When orthorhombic VNbC2 (#74) is calculated with WC, the calculated band gap is 0.00 eV.
When orthorhombic HfGeSi2O8 (#47) is calculated with HSE06@PBE, the calculated band gap is 3.66 eV.
We ran r2SCAN+rVV10 on rhombohedral AuBiAsBr (#160) and found that its calculated band gap is 0.57 eV.
We ran HSE06@PBE on KSrI3 (P4/mbm) and found that its calculated band gap is 4.32 eV.
We ran PBE+D3(BJ) on rhombohedral GaAlO3 (#160) (uniaxial strain ∥ [1-100]: -3%) and found that its calculated band gap is 1.98 eV. In the lab, GaAlO3 (alloy, R-3c) shows a band gap of 6.45 eV (film, XPS energy-loss onset).
We ran HSE06@PBE on double perovskite Ba2ZnMoO6 (under 16 GPa) and found that its calculated band gap is 4.04 eV.
We ran DFT-LDA on SnSi3O8 (P2/m) (Pm order) and found that its calculated band gap is 3.07 eV.
We ran HSE06@PBE on rhombohedral Li2TaNbO6 (#146) ((0001) plane strained biaxially by +1.5%, remaining dimensions unchanged) and found that its calculated band gap is 5.39 eV.
When a nanosheet of Sb3GaSe2Te4 is calculated with HSE06@PBE, the calculated band gap is 0.91 eV.
We ran PBE0@PBE on orthorhombic Sn3ZnO4 (#25) (+2% (001) biaxial strain) and found that its calculated band gap is 1.95 eV.
When hexagonal La4MgOS6 (#186) is calculated with GGA-PBEsol, the calculated band gap is 2.70 eV.
We ran GGA-PBE on HfZr2O6 (C2) (-2% uniaxial strain along [001]) and found that its calculated band gap is 4.55 eV.
We ran GGA-PBE on hexagonal yttrium sesquioxide (Y2O3) (#191) (initial structure: P-62m) and found that its calculated band gap is 1.86 eV. In the lab, Y2O3 (Ia-3) shows a band gap of 5.6 eV (approximate).
When Ba2TiSnO6 (Fm-3m) is calculated with LAK, the calculated band gap is 3.36 eV.
We ran r²SCAN on tetragonal TaTi4C5 (#139) and found that its calculated band gap is 0.00 eV.
We ran HSEsol on a nanosheet of GeSc2Se2Te2 and found that its calculated band gap is 0.40 eV.
We ran HSE on CuAu-ordered Ga2PAs (P-4m2) and found that its calculated band gap is 1.72 eV. In the lab, Ga2PAs (alloy, F-43m) shows a band gap of 2.0 eV (300 K).
We ran MS2 on In2GaAlS6 (P-6m2) and found that its calculated band gap is 0.58 eV.
We ran PBE0 on orthorhombic NaYZr2O6 (#38) and found that its calculated band gap is 5.60 eV.
When ZB indium monophosphide (-2% (001) biaxial strain) is calculated with PBEsol+SOC, the calculated band gap is 0.35 eV. In the lab, unstrained InP (cubic (-43m), F-43m) shows a band gap of 1.35 eV.
We ran WC on anti-K2NiF4-type Ca4As2O and found that its calculated band gap is 1.11 eV.
We ran GGA-PBEsol on rhombohedral In2PSb (#160) (-0.8% (11-20) biaxial strain) and found that its calculated band gap is 0.00 eV.
When a nanosheet of WMoS4 is calculated with PBE0, the calculated band gap is 2.94 eV.
When trigonal GaAl2N3 (#156) is calculated with GGA-PBE, the calculated band gap is 3.06 eV. In experiments on GaAl2N3 (alloy, P63mc), the band gap is 4.87 eV (film, optical transmittance and reflectance).